Simulation summary

## cubic magnesium telluride (MgTe) (F-43m)
HSE06 results
theoretical minimum direct energy gap: 3.27 eV
measured: band gap = 3.5 eV (quoted in the Experimental column of Table 1)

## orthorhombic sodium metaphosphate (NaPO3) (P212121)
HSE06 results
magnetic moment: 0.00 μB per atom

## orthorhombic Cs2AgCuO4 (Amm2)
r2SCAN results
magnetic moment: 0.00 μB per atom

## orthorhombic CdPd2F6 (Pmn21)
r2SCAN results
volume: 14.6 Å³/atom

## trigonal Zr3Ta5V16 (P3m1), spin polarization neglected
r2SCAN results
G: 30.4 GPa
Young's modulus (Y): 86.4 GPa

## tetragonal BaAl2Te4 (P4/nbm)
r2SCAN results
magnetic moment: 0.00 μB per atom

## monoclinic Ag3Zr2F14 (C2/m)
PBE results
volume: 15.9 Å³/atom

## orthorhombic Na6CuPd2O6 (Cmmm)
r2SCAN results
volume: 17.1 Å³/atom

## tetragonal K2FeCl5 (P4/mmm)
r2SCAN+U results
magnetic moment: 0.00 μB per atom

## hexagonal MgFe6Ge6 (P6/mmm)
r2SCAN results
enthalpy of formation: -0.06 eV per atom

## monoclinic Lu3Re5Si (C2/m)
r2SCAN results
calculated density: 15.60 g cm⁻³
formation energy with respect to competing phases: 23 meV atom⁻¹
crystal binding energy relative to isolated atoms: 6.57 eV per atom
density of states at the Fermi level: 0.67 per eV per atom

## NdBi2O4Cl (P4/mmm)
PBE results
remark: 4f moments left out
magnetic moment: 0.00 μB per atom

## rhombohedral Ca3Ge2O4Te3 (R3m)
r2SCAN results
ε_elec from r2SCAN: 5.47

## tetragonal CsLaRu2O7 (P4/mmm)
r2SCAN results
magnetic moment: 0.00 μB per atom

## monoclinic LuScCm2O6 (C2/m)
r2SCAN results
calculated density: 10.26 g cm⁻³
formation energy with respect to competing phases: 69 meV atom⁻¹
crystal binding energy relative to isolated atoms: 6.92 eV per atom

## layered perovskite potassium tetrafluoromanganate(II)
HSE06 results
theoretical minimum direct energy gap: 4.89 eV
calculated density: 2.97 g cm⁻³
measured: density = 3 g/cm³ (K2NiF4 type, pycnometry)

## cubic K2CaXeO6 (Fm-3m)
PBE results
calculated density: 3.88 g cm⁻³
formation energy with respect to competing phases: 254 meV atom⁻¹
crystal binding energy relative to isolated atoms: 3.10 eV per atom

## orthorhombic MnWCl5 (C2221)
r2SCAN+U results
magnetic moment: 0.00 μB per atom

## hexagonal Hf3Ti2Os3 (P63/mcm)
r2SCAN results
enthalpy of formation: -0.49 eV per atom

## cubic Rb2KCrF6
r2SCAN results
magnetic moment: 0.30 μB per atom

## triclinic TlAs4O6F (P1)
rev-vdW-DF2 results
magnetic moment: 0.00 μB per atom

## tetragonal ScCoAl4Si (P4/mmm)
r2SCAN results
theoretical electronic band gap: 0.00 eV

## monoclinic indium(III) bromide (InBr3) (C2/m)
r2SCAN+rVV10 results
magnetic moment: 0.00 μB per atom

## Ti4PtCd (P4/mmm)
PBE results
volume: 17.4 Å³/atom

## Ba5FeCr2O8 (Pmmm)
r2SCAN+U results
volume: 17.0 Å³/atom

## monoclinic NaMn2O4 (C2/c)
r2SCAN results
maximum on-site magnetic moment: 3.20 μB
saturation magnetisation μ_0M_s: 0.00 T
FM stabilisation energy against the most favourable competing order: -47 meV per magnetic atom

## cubic Gd4Pd9Sn3 (Pm-3m)
r2SCAN results
volume: 19.2 Å³/atom

## monoclinic TlAgS (P21/m)
optB86b-vdW results
volume: 25.0 Å³/atom

## monoclinic chromium carbodiimide (Cr2(CN2)3) (C2/m)
PBE results
volume: 11.3 Å³/atom

## NiAs-type manganese(II) oxide
HSE06 results
maximum on-site magnetic moment: 4.23 μB
saturation magnetisation μ_0M_s: 0.00 T
FM stabilisation energy against the most favourable competing order: -153 meV per magnetic atom
measured: MnO (rock-salt, Fm-3m): ordered moment = 4.7 μB (for Mn)

## hexagonal NaAu2 (P63/mmc)
r2SCAN results
magnetic moment: 0.00 μB per atom

## tetragonal MgV2Rh4Pd5 (P4/mmm)
r2SCAN results
formation energy with respect to competing phases: 35 meV atom⁻¹
density of states at the Fermi level: 0.85 per eV per atom